compound & symmetry & case & method & cell volume per atom [Å^3/atom] & expt. \\
\hline
SrZrO3 & P21/m & - & r2SCAN+D3(BJ)-ATM & 18.5 & SrZrO3 (Pnma): volume 13.79 Å³/atom (diffraction) \\
ZnHf$_{2}$N & #194 & under 4.5 GPa & DFT (r2SCAN) & 15.1 & - \\